Relaxed structures from a DFT study of Pt on In's site in InN (P63mc)

They can include metastable forms and reference structures, such as a clean host or a free molecule. Learned potentials proposed many of the starting structures, and made any amorphous part.

A periodic cell (In35N36Pt, charge +1), relaxed in r2SCAN with forces of up to 0.18 eV/Å left:
72
Lattice="10.6423 0 0 5.3212 9.2165 0 0 0 11.4437" pbc="T T T"
In 12.453 5.141 0.028
In 8.825 5.152 0.035
In 10.651 8.194 0
N 10.628 2.201 1.989
N 3.536 2.055 2.14
N 7.105 2.061 2.142
N 7.076 8.212 2.144
N 14.211 8.22 2.15
N 5.314 5.107 2.16
N 8.83 5.176 2.182
N 12.437 5.171 2.175
N 10.646 8.211 2.165
In 1.756 1.044 2.798
In 5.323 1.043 2.843
In 8.875 1.05 2.818
In 10.63 4.216 2.844
In 3.537 4.101 2.865
In 7.091 4.104 2.87
In 5.321 7.154 2.85
In 8.861 7.216 2.867
In 12.428 7.212 2.867
N 1.76 1.04 4.967
N 5.331 1.042 5.016
N 8.898 1.039 4.985
N 3.542 4.098 5.034
N 7.11 4.098 5.039
N 10.648 4.12 5.001
N 5.328 7.159 5.013
N 8.875 7.184 5.032
N 12.429 7.184 5.034
In 3.545 2.047 5.7
In 7.114 2.049 5.71
In 10.654 2.083 5.697
In 5.326 5.113 5.71
In 8.879 5.135 5.722
In 12.418 5.134 5.724
In 7.091 8.202 5.687
In 10.652 8.21 5.71
In 14.211 8.202 5.697
N 3.539 2.016 7.885
N 7.125 2.019 7.898
N 10.66 2.051 7.862
N 5.318 5.081 7.878
N 8.888 5.101 7.907
N 12.395 5.103 7.912
N 7.089 8.158 7.858
N 10.647 8.186 7.879
N 14.203 8.174 7.877
In 1.762 0.981 8.53
In 8.914 1.001 8.533
In 5.329 1.01 8.563
In 3.539 4.073 8.562
In 7.1 4.08 8.565
In 10.639 4.066 8.619
In 5.325 7.126 8.56
In 8.875 7.162 8.56
In 12.417 7.164 8.56
N 1.641 0.973 10.739
N 5.342 1.031 10.745
N 3.521 4.062 10.734
N 7.117 4.074 10.733
N 5.328 7.093 10.729
N 8.889 7.175 10.73
N 12.43 7.181 10.737
N 9.079 1.027 10.759
N 10.615 4.028 10.897
In 3.525 2.028 11.425
In 7.152 2.046 11.428
Pt 10.686 2.072 11.412
In 5.319 5.054 11.438
In 7.079 8.12 11.428
In 14.242 8.141 11.438

A periodic cell (In35N36Pt, charge +1, atomic moments summing to 1.6 μB), relaxed in r2SCAN with forces of up to 0.20 eV/Å left:
72
Lattice="10.6423 0 0 5.3212 9.2165 0 0 0 11.4437" pbc="T T T"
In 3.55 2.05 0.009
In 8.812 5.141 0.014
In 12.412 5.115 0.005
In 7.088 8.132 0.015
In 10.65 8.194 0
N 10.735 2.087 2.044
N 7.132 2.057 2.145
N 14.217 8.215 2.143
N 3.584 2.049 2.16
N 5.319 5.117 2.161
N 8.869 5.131 2.168
N 12.436 5.14 2.158
N 7.112 8.176 2.168
N 10.66 8.197 2.164
In 1.826 1.006 2.837
In 8.912 1.045 2.817
In 10.657 4.134 2.837
In 5.357 1.028 2.852
In 3.549 4.094 2.865
In 7.096 4.105 2.858
In 5.332 7.163 2.856
In 8.891 7.174 2.871
In 12.44 7.187 2.851
N 1.79 1.023 5
N 5.339 1.032 5.02
N 8.898 1.038 4.988
N 3.548 4.094 5.034
N 7.102 4.104 5.024
N 10.652 4.103 5.001
N 5.333 7.17 5.022
N 8.884 7.173 5.036
N 12.435 7.174 5.021
In 3.559 2.045 5.715
In 7.114 2.056 5.697
In 10.672 2.059 5.691
In 5.323 5.122 5.709
In 8.88 5.122 5.71
In 12.42 5.127 5.716
In 7.105 8.196 5.71
In 10.66 8.201 5.71
In 14.207 8.203 5.698
N 3.526 2.026 7.899
N 7.09 2.047 7.876
N 10.649 2.046 7.855
N 5.3 5.108 7.878
N 8.86 5.112 7.888
N 12.387 5.108 7.901
N 7.087 8.186 7.888
N 10.641 8.19 7.88
N 14.186 8.188 7.877
In 8.875 1.028 8.505
In 1.747 1.01 8.578
In 5.317 1.017 8.562
In 3.53 4.083 8.563
In 7.076 4.098 8.563
In 10.616 4.072 8.573
In 5.314 7.152 8.563
In 8.869 7.166 8.561
In 12.409 7.165 8.561
N 5.334 1.028 10.743
N 8.98 1.099 10.703
N 3.513 4.077 10.735
N 7.071 4.108 10.733
N 5.318 7.15 10.733
N 8.884 7.175 10.733
N 12.426 7.173 10.74
N 1.673 1.008 10.818
N 10.569 4.008 10.804
Pt 10.656 2.05 11.395
In 7.11 2.08 11.429
In 5.287 5.105 11.439
In 14.219 8.195 11.427

A periodic cell (In35N36Pt, charge +3), relaxed in r2SCAN:
72
Lattice="10.6423 0 0 5.3212 9.2165 0 0 0 11.4437" pbc="T T T"
In 3.592 2.101 0.015
In 7.061 2.1 0.013
In 5.332 5.126 0
In 8.819 5.141 0.008
In 12.483 5.131 0.01
In 7.085 8.14 0.011
In 14.213 8.137 0.013
In 10.646 8.197 0.014
N 10.649 2.039 1.935
N 8.865 5.121 2.149
N 3.558 2.054 2.155
N 7.092 2.057 2.153
N 5.325 5.122 2.161
N 12.428 5.117 2.15
N 7.099 8.183 2.153
N 10.649 8.191 2.17
N 14.197 8.183 2.154
In 1.829 0.993 2.835
In 8.816 0.992 2.84
In 10.643 4.151 2.837
In 5.326 1.017 2.871
In 3.559 4.1 2.872
In 7.091 4.102 2.872
In 5.326 7.162 2.871
In 8.88 7.17 2.867
In 12.413 7.167 2.868
N 1.774 1.03 4.984
N 5.33 1.03 5.032
N 8.886 1.03 4.988
N 3.556 4.098 5.033
N 7.109 4.098 5.033
N 10.651 4.088 4.987
N 5.333 7.175 5.033
N 8.875 7.171 5.031
N 12.43 7.169 5.031
In 10.653 2.048 5.687
In 3.554 2.052 5.708
In 7.106 2.053 5.708
In 5.332 5.124 5.707
In 8.88 5.122 5.708
In 12.426 5.12 5.707
In 7.103 8.197 5.709
In 10.653 8.196 5.708
In 14.201 8.194 5.708
N 3.538 2.04 7.897
N 7.105 2.039 7.899
N 10.642 2.042 7.856
N 5.324 5.116 7.875
N 8.881 5.112 7.901
N 12.408 5.112 7.897
N 7.097 8.202 7.901
N 10.645 8.189 7.877
N 14.192 8.197 7.896
In 1.76 1.033 8.523
In 5.322 1.012 8.549
In 8.883 1.027 8.516
In 10.646 4.074 8.514
In 3.558 4.099 8.552
In 7.089 4.098 8.553
In 5.323 7.156 8.553
In 8.88 7.171 8.553
In 12.409 7.17 8.551
N 5.326 1.022 10.734
N 3.561 4.102 10.723
N 7.101 4.102 10.723
N 5.328 7.173 10.725
N 8.883 7.178 10.73
N 12.416 7.171 10.735
N 1.62 1.136 10.818
N 9.021 1.115 10.81
N 10.656 3.91 10.798
Pt 10.633 2.049 11.412

A periodic cell (In35N36Pt, charge -1), relaxed in r2SCAN with forces of up to 0.20 eV/Å left:
72
Lattice="10.6423 0 0 5.3212 9.2165 0 0 0 11.4437" pbc="T T T"
Pt 10.655 1.607 0.435
N 3.521 2.027 2.135
N 7.106 2.026 2.135
N 8.84 5.139 2.147
N 12.431 5.136 2.146
N 5.317 5.084 2.157
N 7.093 8.158 2.167
N 10.641 8.191 2.157
N 14.187 8.156 2.165
N 10.615 2.118 2.368
In 5.313 1.027 2.825
In 3.529 4.078 2.841
In 7.103 4.077 2.841
In 10.633 4.184 2.829
In 5.319 7.133 2.846
In 1.773 0.976 2.853
In 8.842 0.97 2.864
In 8.867 7.166 2.851
In 12.41 7.162 2.852
N 1.784 1.017 5.015
N 5.324 1.03 5.003
N 8.86 1.012 5.025
N 3.545 4.09 5.011
N 7.103 4.087 5.014
N 10.646 4.143 5
N 5.323 7.153 5.015
N 8.874 7.176 5.02
N 12.417 7.176 5.023
In 10.644 2.083 5.635
In 3.551 2.046 5.715
In 7.096 2.045 5.719
In 5.325 5.105 5.707
In 8.872 5.129 5.721
In 12.42 5.129 5.721
In 7.093 8.185 5.712
In 10.646 8.201 5.715
In 14.198 8.183 5.719
N 10.643 2.088 7.787
N 3.542 2.031 7.886
N 7.107 2.028 7.894
N 5.32 5.096 7.874
N 8.864 5.122 7.878
N 12.418 5.123 7.879
N 7.083 8.184 7.87
N 10.642 8.189 7.886
N 14.197 8.187 7.883
In 1.717 1.036 8.537
In 8.933 1.039 8.543
In 5.321 1.018 8.585
In 3.534 4.087 8.57
In 7.104 4.087 8.571
In 10.639 4.086 8.639
In 5.321 7.144 8.572
In 8.859 7.167 8.586
In 12.419 7.165 8.587
N 1.639 1.014 10.682
N 9.043 1.014 10.703
N 3.536 4.082 10.739
N 7.114 4.079 10.739
N 5.327 7.103 10.735
N 5.33 1.05 10.764
N 10.642 4.118 10.753
N 8.846 7.205 10.752
N 12.447 7.202 10.755
In 3.465 2.036 11.405
In 7.192 2.036 11.408
In 5.326 5.067 11.428
In 8.908 5.114 11.409
In 12.379 5.106 11.408
In 7.048 8.2 11.433
In 10.645 8.191 11.425
In 14.247 8.189 11.436

A periodic cell (In35N36Pt, charge -1, atomic moments summing to 1.7 μB), relaxed in r2SCAN:
72
Lattice="10.6423 0 0 5.3212 9.2165 0 0 0 11.4437" pbc="T T T"
N 10.635 2.046 2.114
N 3.547 2.044 2.156
N 7.088 2.049 2.159
N 5.316 5.115 2.161
N 8.861 5.119 2.159
N 12.413 5.122 2.16
N 7.09 8.185 2.158
N 10.642 8.192 2.161
N 14.187 8.187 2.159
In 1.764 1.024 2.825
In 8.873 1.027 2.819
In 3.539 4.091 2.85
In 10.638 4.086 2.827
In 8.867 7.165 2.847
In 5.32 1.023 2.851
In 7.091 4.093 2.855
In 5.315 7.163 2.852
In 12.415 7.167 2.852
N 1.782 1.023 5
N 5.329 1.027 5.022
N 8.873 1.026 4.998
N 3.547 4.098 5.02
N 7.096 4.097 5.025
N 10.647 4.102 5.004
N 5.321 7.167 5.021
N 8.876 7.171 5.017
N 12.422 7.173 5.023
In 3.552 2.049 5.706
In 7.109 2.048 5.713
In 10.648 2.052 5.686
In 5.322 5.121 5.715
In 8.875 5.122 5.707
In 12.417 5.124 5.712
In 7.098 8.193 5.702
In 10.649 8.196 5.716
In 14.196 8.205 5.714
N 10.652 2.051 7.849
N 3.55 2.042 7.878
N 7.107 2.045 7.886
N 5.316 5.116 7.884
N 8.866 5.118 7.877
N 12.41 5.121 7.885
N 7.093 8.184 7.87
N 10.644 8.193 7.885
N 14.193 8.205 7.887
In 1.767 1.016 8.559
In 5.327 1.024 8.577
In 8.895 1.039 8.594
In 3.539 4.09 8.571
In 7.093 4.095 8.574
In 10.635 4.085 8.575
In 5.318 7.166 8.573
In 8.867 7.167 8.576
In 12.421 7.171 8.579
N 1.801 0.992 10.723
N 5.347 1.033 10.749
N 3.542 4.092 10.741
N 7.092 4.1 10.743
N 10.636 4.094 10.747
N 5.321 7.162 10.742
N 8.881 7.167 10.741
N 8.936 1.064 10.767
N 12.436 7.178 10.751
In 3.553 2.045 11.431
In 7.135 2.057 11.435
Pt 10.78 2.087 11.407
In 5.315 5.117 11.433
In 8.867 5.115 11.435
In 12.413 5.117 11.436
In 7.097 8.177 11.433
In 10.652 8.194 11.431
In 14.216 8.225 11.435

A periodic cell (In35N36Pt, charge -1, atomic moments summing to 3.1 μB), relaxed in r2SCAN with forces of up to 0.16 eV/Å left:
72
Lattice="10.6423 0 0 5.3212 9.2165 0 0 0 11.4437" pbc="T T T"
N 10.644 2.05 2.121
N 3.554 2.05 2.16
N 7.093 2.051 2.158
N 5.326 5.121 2.161
N 8.868 5.124 2.159
N 12.424 5.123 2.159
N 7.099 8.19 2.159
N 10.646 8.193 2.158
N 14.193 8.188 2.159
In 1.775 1.025 2.828
In 5.323 1.022 2.85
In 8.869 1.023 2.828
In 10.645 4.097 2.829
In 8.873 7.17 2.85
In 3.551 4.096 2.853
In 7.098 4.096 2.854
In 5.325 7.169 2.852
In 12.417 7.168 2.85
N 1.78 1.026 5.004
N 5.328 1.026 5.02
N 8.876 1.025 5.003
N 3.555 4.099 5.022
N 7.103 4.098 5.024
N 10.649 4.098 5.005
N 5.329 7.171 5.021
N 8.874 7.17 5.021
N 12.423 7.17 5.021
In 3.552 2.05 5.707
In 7.107 2.048 5.707
In 10.65 2.05 5.695
In 5.33 5.123 5.71
In 8.881 5.121 5.71
In 12.421 5.121 5.708
In 7.103 8.199 5.708
In 10.65 8.195 5.71
In 14.197 8.198 5.707
N 3.548 2.046 7.88
N 7.102 2.045 7.88
N 10.645 2.044 7.858
N 5.326 5.118 7.879
N 8.877 5.116 7.883
N 12.416 5.116 7.881
N 7.1 8.195 7.881
N 10.646 8.191 7.88
N 14.194 8.194 7.879
In 1.766 1.03 8.573
In 5.325 1.023 8.569
In 8.882 1.027 8.574
In 3.551 4.095 8.569
In 7.099 4.093 8.569
In 10.646 4.077 8.576
In 5.324 7.166 8.567
In 8.872 7.166 8.571
In 12.418 7.166 8.568
N 5.325 1.03 10.741
N 3.561 4.101 10.737
N 7.101 4.1 10.737
N 5.33 7.168 10.736
N 8.877 7.171 10.74
N 12.424 7.167 10.74
N 1.762 1.04 10.752
N 8.886 1.029 10.752
N 10.652 4.074 10.754
Pt 10.645 2.048 11.416
In 3.55 2.063 11.439
In 7.106 2.061 11.437
In 5.332 5.124 11.435
In 8.873 5.117 11.437
In 12.432 5.113 11.438
In 7.094 8.195 11.437
In 10.65 8.196 11.432
In 14.208 8.188 11.437

A periodic cell (In35N36Pt, atomic moments summing to 0.8 μB), relaxed in r2SCAN with forces of up to 0.29 eV/Å left:
72
Lattice="10.6423 0 0 5.3212 9.2165 0 0 0 11.4437" pbc="T T T"
In 3.554 2.022 0.001
In 8.8 5.149 0.017
In 12.395 5.125 0.006
In 7.098 8.105 0.012
N 10.726 2.093 2.001
N 7.126 2.057 2.143
N 14.213 8.216 2.142
N 3.576 2.043 2.158
N 5.306 5.11 2.158
N 8.853 5.134 2.175
N 12.426 5.145 2.163
N 7.102 8.168 2.172
N 10.656 8.198 2.16
In 1.802 1.01 2.817
In 5.353 1.029 2.846
In 8.926 1.058 2.785
In 10.645 4.12 2.819
In 12.438 7.191 2.848
In 3.534 4.088 2.861
In 7.086 4.101 2.856
In 5.321 7.156 2.852
In 8.888 7.176 2.869
N 1.782 1.02 4.989
N 5.338 1.032 5.018
N 8.901 1.04 4.971
N 3.537 4.09 5.032
N 7.092 4.101 5.024
N 10.646 4.101 4.993
N 5.323 7.162 5.018
N 8.884 7.172 5.033
N 12.434 7.175 5.02
In 3.553 2.039 5.71
In 7.12 2.051 5.695
In 10.669 2.061 5.697
In 5.314 5.116 5.71
In 8.873 5.118 5.703
In 12.41 5.126 5.715
In 7.098 8.189 5.697
In 10.659 8.2 5.708
In 14.206 8.211 5.696
N 3.529 2.019 7.894
N 7.101 2.043 7.875
N 10.66 2.053 7.864
N 5.289 5.101 7.879
N 8.852 5.112 7.877
N 12.379 5.111 7.902
N 7.083 8.169 7.869
N 10.643 8.19 7.876
N 14.189 8.197 7.875
In 8.888 1.033 8.54
In 1.756 0.985 8.578
In 5.325 1.016 8.564
In 3.516 4.076 8.567
In 7.073 4.096 8.565
In 10.604 4.084 8.597
In 5.312 7.148 8.565
In 8.868 7.163 8.56
In 12.414 7.169 8.566
N 5.355 1.03 10.742
N 9.022 1.117 10.726
N 3.492 4.061 10.738
N 7.061 4.107 10.733
N 5.316 7.135 10.733
N 8.894 7.171 10.726
N 12.44 7.183 10.742
N 1.729 0.93 10.795
N 10.542 4.064 10.823
Pt 10.78 2.098 11.324
In 7.144 2.074 11.424
In 5.27 5.091 11.434
In 10.654 8.192 11.436
In 14.236 8.223 11.422

A periodic cell (In35N36Pt, atomic moments summing to 2.4 μB), relaxed in r2SCAN with forces of up to 0.29 eV/Å left:
72
Lattice="10.6423 0 0 5.3212 9.2165 0 0 0 11.4437" pbc="T T T"
N 10.641 2.024 2.096
N 3.555 2.048 2.161
N 7.089 2.048 2.16
N 5.323 5.119 2.16
N 8.871 5.112 2.158
N 12.419 5.112 2.159
N 7.101 8.182 2.158
N 10.644 8.188 2.159
N 14.187 8.179 2.158
In 1.781 1.016 2.829
In 8.861 1.014 2.827
In 10.645 4.08 2.827
In 8.874 7.161 2.85
In 12.414 7.161 2.85
In 5.322 1.018 2.853
In 3.551 4.094 2.855
In 7.095 4.093 2.853
In 5.322 7.168 2.852
N 1.783 1.024 5.003
N 5.33 1.025 5.023
N 8.877 1.024 5.002
N 3.557 4.098 5.024
N 7.103 4.098 5.023
N 10.651 4.091 5.003
N 5.33 7.172 5.022
N 8.877 7.167 5.02
N 12.425 7.168 5.021
In 3.554 2.049 5.708
In 7.108 2.049 5.707
In 10.651 2.043 5.696
In 5.331 5.125 5.71
In 8.881 5.118 5.707
In 12.422 5.12 5.707
In 7.105 8.197 5.708
In 10.651 8.193 5.71
In 14.197 8.198 5.708
N 3.545 2.046 7.882
N 7.1 2.046 7.881
N 10.643 2.045 7.859
N 5.321 5.122 7.879
N 8.872 5.117 7.882
N 12.414 5.117 7.882
N 7.097 8.198 7.884
N 10.644 8.191 7.879
N 14.189 8.2 7.883
In 1.764 1.032 8.574
In 5.322 1.022 8.566
In 8.879 1.033 8.58
In 3.549 4.096 8.569
In 7.093 4.096 8.568
In 10.642 4.082 8.565
In 5.321 7.17 8.566
In 8.87 7.168 8.57
In 12.416 7.168 8.569
N 5.33 1.031 10.739
N 3.561 4.107 10.739
N 7.098 4.107 10.738
N 10.654 4.062 10.746
N 5.329 7.18 10.735
N 8.879 7.173 10.739
N 12.426 7.172 10.741
N 1.759 1.058 10.765
N 8.9 1.055 10.767
In 3.562 2.07 11.441
In 7.101 2.07 11.44
Pt 10.676 2.06 11.411
In 5.33 5.136 11.435
In 8.871 5.118 11.436
In 12.432 5.118 11.437
In 7.097 8.195 11.437
In 10.65 8.197 11.433
In 14.207 8.201 11.438

A periodic cell (In69N70Pt, charge +1, atomic moments summing to 1.6 μB), relaxed in r2SCAN:
140
Lattice="10.6423 6.1444 -5.7219 3.5474 12.2887 5.7219 12.4161 -3.0722 5.7219" pbc="T T T"
N 10.717 8.237 -3.672
N 8.884 5.142 -3.586
N 12.422 5.107 -3.552
In 7.102 4.112 -2.886
In 10.641 4.093 -2.869
In 8.902 7.189 -2.915
In 12.445 7.156 -2.887
N 7.089 4.103 -0.716
N 10.641 4.095 -0.703
N 14.202 4.091 -0.691
N 17.774 4.101 -0.704
N 8.883 7.178 -0.745
N 12.411 7.168 -0.721
N 15.959 7.163 -0.707
N 10.639 10.239 -0.719
N 14.187 10.24 -0.704
N 12.409 13.313 -0.707
N 1.675 0.994 -0.643
In 3.527 2.045 0.002
In 10.634 2.046 -0.014
In 14.183 2.043 0.001
In 7.078 2.054 -0.024
In 5.308 5.114 -0.022
In 8.867 5.128 -0.028
In 12.419 5.119 -0.019
In 15.98 5.118 -0.012
In 19.538 5.145 -0.027
In 7.1 8.189 -0.028
In 10.646 8.195 -0.014
In 14.186 8.191 -0.019
In 17.722 8.197 -0.015
In 8.868 11.27 -0.018
In 12.412 11.265 -0.017
In 15.961 11.265 -0.014
In 14.185 14.324 -0.015
N 7.09 2.052 2.146
N 5.316 5.119 2.147
N 8.867 5.124 2.144
N 19.535 5.125 2.137
N 7.096 8.191 2.143
N 5.323 -1.029 2.16
N 3.559 2.049 2.158
N 10.639 2.046 2.162
N 14.166 2.033 2.183
N 17.73 2.045 2.157
N 1.778 5.131 2.159
N 12.415 5.12 2.151
N 15.967 5.111 2.159
N 10.64 8.192 2.152
N 14.185 8.189 2.152
N 17.733 8.189 2.155
N 21.275 8.205 2.171
N 8.867 11.266 2.152
N 12.409 11.266 2.153
N 15.96 11.265 2.158
N 19.508 11.267 2.156
N 10.636 14.348 2.159
N 14.184 14.339 2.155
N 17.737 14.335 2.156
In 5.328 1.019 2.847
In 8.86 1.029 2.837
In 15.957 1.021 2.849
In 7.093 4.1 2.839
In 10.64 4.099 2.84
In 14.184 4.092 2.843
In 17.752 4.096 2.836
In 5.322 7.167 2.839
In 8.867 7.168 2.845
In 12.412 7.166 2.845
In 15.959 7.163 2.842
In 23.061 7.201 2.838
In 7.095 10.238 2.839
In 10.638 10.24 2.845
In 14.184 10.239 2.839
In 17.736 10.238 2.842
In 8.862 13.313 2.843
In 12.409 13.314 2.843
In 15.96 13.316 2.843
In 12.392 1.002 2.852
In 3.548 4.098 2.851
In 19.504 7.17 2.854
In 21.28 10.255 2.861
In 19.506 13.311 2.856
In 17.747 16.374 2.861
N 10.756 -1.978 4.971
N 8.853 1.033 5.007
N 15.934 1.008 5.02
N 7.091 4.097 5.011
N 10.639 4.097 5.012
N 14.17 4.069 5.016
N 17.739 4.089 5.006
N 5.319 7.167 5.011
N 8.867 7.168 5.014
N 12.411 7.163 5.016
N 15.958 7.155 5.014
N 19.508 7.169 5.02
N 3.547 10.226 5.006
N 7.095 10.238 5.011
N 10.636 10.238 5.016
N 14.185 10.238 5.013
N 17.739 10.234 5.013
N 21.286 10.256 5.031
N 8.837 13.31 5.016
N 12.402 13.316 5.015
N 15.959 13.319 5.014
N 19.511 13.314 5.032
N 23.08 13.344 5.018
N 12.337 0.947 5.081
Pt 12.433 -1.012 5.67
In 14.177 2.031 5.726
In 10.584 2.071 5.735
In 8.86 5.123 5.708
In 12.409 5.119 5.712
In 15.958 5.104 5.698
In 7.093 8.185 5.707
In 10.639 8.19 5.71
In 14.187 8.187 5.696
In 17.729 8.187 5.707
In 5.313 11.204 5.734
In 8.865 11.26 5.711
In 12.41 11.266 5.696
In 15.965 11.267 5.68
In 19.503 11.263 5.722
In 23.065 11.282 5.71
In 21.289 14.341 5.709
In 24.867 14.351 5.695
N 15.97 11.269 7.849
N 12.412 5.126 7.883
N 15.963 5.116 7.868
N 10.637 8.19 7.882
N 14.191 8.191 7.872
N 17.733 8.192 7.883
N 12.414 11.268 7.872
N 19.486 11.253 7.903
In 14.2 10.248 8.503
In 14.188 4.107 8.569
In 12.415 7.175 8.567
In 15.962 7.16 8.558
In 10.647 10.238 8.566
In 17.708 10.231 8.574

A periodic cell (In69N70Pt, charge +3), relaxed in r2SCAN:
140
Lattice="10.6423 6.1444 -5.7219 3.5474 12.2887 5.7219 12.4161 -3.0722 5.7219" pbc="T T T"
N 10.645 8.189 -3.793
N 8.876 5.119 -3.574
N 12.413 5.118 -3.571
In 7.086 4.091 -2.875
In 10.643 4.083 -2.86
In 8.824 7.145 -2.889
In 12.459 7.144 -2.892
N 7.097 4.099 -0.712
N 10.646 4.094 -0.699
N 14.2 4.099 -0.703
N 17.771 4.095 -0.709
N 8.883 7.177 -0.743
N 12.4 7.177 -0.746
N 15.961 7.167 -0.711
N 10.643 10.222 -0.745
N 14.193 10.242 -0.703
N 12.414 13.31 -0.711
N 1.607 1.121 -0.641
In 10.634 2.044 -0.018
In 14.189 2.048 -0.02
In 3.575 2.09 0.004
In 7.083 2.051 -0.023
In 5.336 5.13 -0.015
In 8.872 5.122 -0.02
In 12.418 5.124 -0.023
In 15.971 5.125 -0.016
In 19.48 5.164 0.004
In 7.097 8.197 -0.02
In 10.643 8.193 0
In 14.186 8.195 -0.02
In 17.72 8.205 -0.014
In 8.872 11.267 -0.022
In 12.417 11.261 -0.019
In 15.97 11.269 -0.011
In 14.191 14.316 -0.014
N 3.546 2.055 2.148
N 7.088 2.051 2.145
N 1.777 5.114 2.146
N 5.317 5.119 2.148
N 8.869 5.123 2.146
N 12.414 5.129 2.144
N 7.096 8.192 2.147
N 14.183 8.188 2.147
N 21.279 8.191 2.148
N 8.873 11.262 2.145
N 12.408 11.263 2.147
N 5.324 -1.023 2.157
N 10.647 2.045 2.172
N 14.182 2.044 2.17
N 17.74 2.05 2.151
N 15.963 5.118 2.153
N 19.511 5.129 2.15
N 10.64 8.192 2.156
N 17.734 8.188 2.153
N 15.961 11.265 2.161
N 19.512 11.262 2.151
N 10.64 14.339 2.153
N 14.184 14.34 2.153
N 17.735 14.34 2.151
In 5.33 1.019 2.847
In 8.856 1.032 2.831
In 12.415 1.008 2.779
In 15.97 1.029 2.832
In 7.094 4.101 2.84
In 10.644 4.106 2.832
In 14.182 4.104 2.832
In 17.726 4.094 2.847
In 5.324 7.168 2.84
In 8.867 7.169 2.849
In 15.957 7.169 2.843
In 23.056 7.218 2.832
In 7.102 10.239 2.832
In 14.183 10.237 2.835
In 17.737 10.239 2.84
In 21.282 10.256 2.85
In 8.87 13.305 2.832
In 12.413 13.308 2.843
In 15.962 13.316 2.84
In 19.506 13.31 2.843
In 17.751 16.376 2.85
In 3.558 4.103 2.863
In 12.414 7.172 2.851
In 19.497 7.178 2.863
In 10.642 10.239 2.851
N 8.867 1.025 5.002
N 15.964 1.025 5.002
N 7.098 4.096 5.009
N 10.659 4.072 5.005
N 14.169 4.067 5.006
N 17.74 4.097 5.01
N 5.323 7.171 5.009
N 8.868 7.168 5.016
N 12.413 7.162 5.022
N 15.956 7.157 5.02
N 19.511 7.172 5.022
N 3.548 10.238 5.003
N 10.636 10.241 5.022
N 14.181 10.234 5.012
N 17.742 10.233 5.016
N 21.292 10.249 5.018
N 7.081 10.267 5.007
N 8.831 13.31 5.007
N 12.403 13.311 5.02
N 15.96 13.32 5.017
N 19.515 13.314 5.022
N 23.076 13.341 5.012
N 10.8 -1.958 5.073
N 12.418 0.839 5.067
Pt 12.408 -1.021 5.678
In 10.589 2.06 5.724
In 14.239 2.055 5.723
In 8.867 5.119 5.704
In 12.412 5.122 5.712
In 15.96 5.11 5.699
In 7.093 8.193 5.703
In 10.638 8.191 5.71
In 14.185 8.19 5.701
In 17.73 8.188 5.705
In 5.303 11.212 5.726
In 8.867 11.262 5.711
In 12.411 11.262 5.701
In 15.96 11.262 5.655
In 19.51 11.263 5.703
In 23.065 11.269 5.706
In 21.285 14.337 5.707
In 24.854 14.289 5.724
N 15.961 11.265 7.842
N 12.417 5.122 7.879
N 15.961 5.112 7.867
N 10.638 8.191 7.881
N 14.191 8.201 7.894
N 17.732 8.199 7.895
N 12.424 11.264 7.894
N 19.5 11.261 7.894
In 14.203 10.249 8.502
In 17.719 10.248 8.505
In 14.188 4.105 8.569
In 12.409 7.171 8.56
In 15.962 7.154 8.552
In 10.642 10.234 8.56
